Calculated properties

Compound, Symmetry, Functional, Remark, Magnetic moment [μB/atom], experiment
Cs4Ag21Cd12, No. 147, r2SCAN+rVV10, the magnetic order is undecided, 0.0, -
CsGaSe2, No. 122, r²SCAN, -, 0.0, -
AgMg6GaS8, Cm, HSE06, -, 0.0, -
Lu2CoMnO6, No. 14, HSE06, -, 0.6, "saturation moment per atom 0.6 μB (monoclinic double perovskite, ceramic, in a saturating field, 0.5 K, pulsed-field extraction magnetometry)"
LiLa2YTa2O8F4, No. 2, r²SCAN, -, 0.0, -
rock-salt ScS, Fm-3m, r²SCAN, -, 0.0, -
ordered Hf0.75Ti0.25N, No. 166, r²SCAN, -, 0.0, -
Cu2HgSnTe4, No. 62, PBEsol, -, 0.0, -